According to rVV10, BiSbSe3 in Pmn21 has a theoretical widest gap near the Fermi level of 0.702 eV and a theoretical gap between filled and empty levels of 0.702 eV.
At the HSE06 level, tavorite LiFeSO4F in P-1 (remark: doubtful) shows a theoretical widest gap near the Fermi level of 4.142 eV.
According to rVV10, CdCa2I6 in C2/m has a theoretical widest gap near the Fermi level of 1.976 eV and a theoretical gap between filled and empty levels of 1.976 eV.
According to HSE06, Sb_Sn (site 1 of 3) in Sn3HfO8 in Cm (1/9 substitution) has a theoretical widest gap near the Fermi level of 3.535 eV and a theoretical gap between filled and empty levels of 0.000 eV.
At the HSE06 level, Zr_Cu (site 2 of 2) in kesterite SnZnCu2Se4 (1/10 substitution) shows a theoretical widest gap near the Fermi level of 0.488 eV and a theoretical gap between filled and empty levels of 0.000 eV. Experiment gives undoped SnZnCu2Se4 (tetragonal, I-4) a band gap of 1.0 eV.
At the HSE06 level, GaAl6P2As5 in R3m shows a theoretical widest gap near the Fermi level of 1.949 eV and a theoretical gap between filled and empty levels of 1.949 eV.
At the HSE06 level, Ru_Ir in IrRbTe2 in R-3m (1/7 substitution) (remark: doubtful) shows a theoretical widest gap near the Fermi level of 0.851 eV.
According to PBEsol, Cl substituting for O (site 6 of 6) in BaV3O8 in P21/m (3.12% Cl) (remark: doubtful) has a theoretical widest gap near the Fermi level of 1.656 eV.
According to DD-r2SCANH, C_O in α-cristobalite SiO2 (x_C = 3.12%) has a theoretical widest gap near the Fermi level of 7.570 eV, a theoretical gap between filled and empty levels of 7.570 eV, a net spin moment of the cell of 2 μB and a largest spin moment on one atom of 0.883 μB. When undoped SiO2 (phase not stated) is measured, the band gap is 9.0 eV (300 K).
At the HISS level, Se substituting for Br in a sheet of CaOBr (1 in 8) shows a theoretical widest gap near the Fermi level of 2.016 eV, a theoretical gap between filled and empty levels of 1.867 eV, a net spin moment of the cell of 1 μB and a largest spin moment on one atom of 0.716 μB.
At the BEEF-vdW level, Pt substituting for Rh in MnRh2S4 in I41/amd (1 in 8) shows a theoretical widest gap near the Fermi level of 0.391 eV and a theoretical gap between filled and empty levels of 0.000 eV.
According to r2SCAN, Sc_Nb in M-NbYO4 (1/4 substitution) has a theoretical widest gap near the Fermi level of 3.313 eV and a theoretical gap between filled and empty levels of 0.598 eV. In the lab, undoped NbYO4 (C2/c) shows a band gap of 4.1 eV.
According to HSE06, Al substituting for Zn in MgZnO2 in P4/nmm (1 in 8) has a theoretical widest gap near the Fermi level of 3.380 eV and a theoretical gap between filled and empty levels of 0.000 eV. In experiments on MgZnO2 (alloy, P63mc), the band gap is 4.5 eV (film).
According to vdW-DF-C09, N_O (next to 3 Ge) in TiGeO4 in Pmmm (x_N = 3.12%) has a theoretical widest gap near the Fermi level of 0.805 eV and a theoretical gap between filled and empty levels of 0.805 eV.
According to LDA, Mo4S7Se in P3m1 has a theoretical widest gap near the Fermi level of 0.587 eV and a theoretical gap between filled and empty levels of 0.587 eV.
According to M06-HF, Cd3SeTe2 in P2 has a theoretical widest gap near the Fermi level of 6.148 eV and a theoretical gap between filled and empty levels of 6.148 eV.
According to HSE06, Al2PAs in P3m1 has a theoretical widest gap near the Fermi level of 2.328 eV and a theoretical gap between filled and empty levels of 2.328 eV.
At the GW (G₀W₀@r2SCAN) level, Se_V in V2CaO6 in C2/m (1/6 substitution) (remark: doubtful) shows a theoretical widest gap near the Fermi level of 1.889 eV.
At the HSE06 level, Gd2CaO4 in Fd-3m shows a theoretical widest gap near the Fermi level of 5.159 eV, a theoretical gap between filled and empty levels of 5.159 eV and a largest spin moment on one atom of 6.931 μB.
At the BEEF-vdW level, P_Sb in a sheet of SbBO3 (1/6 substitution) shows a theoretical widest gap near the Fermi level of 3.583 eV and a theoretical gap between filled and empty levels of 3.583 eV.
According to optB88-vdW, Al2CuAgTe4 in I-4 has a theoretical widest gap near the Fermi level of 1.056 eV and a theoretical gap between filled and empty levels of 1.056 eV.
At the M08-SO level, neutral H_i in Al6GaP4As3 in R3m (42-atom simulation cell) (remark: doubtful) shows a theoretical widest gap near the Fermi level of 1.595 eV, a net spin moment of the cell of 0.500 μB and a largest spin moment on one atom of 0.097 μB.
According to evGW0@r2SCAN, Ga_Al (site 2 of 2) in Al4BaO7 in Pmn21 (x_Ga = 12.5%) has a theoretical widest gap near the Fermi level of 6.984 eV and a theoretical gap between filled and empty levels of 6.984 eV.
At the HISS level, Ir_V in V2Ni3O8 in Cmce (1/4 substitution) shows a theoretical widest gap near the Fermi level of 3.031 eV, a theoretical gap between filled and empty levels of 3.031 eV, a net spin moment of the cell of 12 μB and a largest spin moment on one atom of 1.764 μB. In experiments on undoped V2Ni3O8 (Kagome staircase, Cmce), the band gap is 2.29 eV (single crystal, 300 K, optical absorption).